Q: What does r²SCAN+SOC give for Ga3Ta5 (I4/mcm) (remark: doubtful: it includes the strain energy of another functional's geometry)?
A: The energy of formation is -0.33 eV per atom.
In the lab, it shows a formation enthalpy of -226.4 kJ/mol (powder, direct synthesis calorimetry at 1373 K).

Q: What does DFT-PBEsol give for Fe5GeRuSi2Ti3 (Cm)?
A: The energy of formation is -0.73 eV per atom.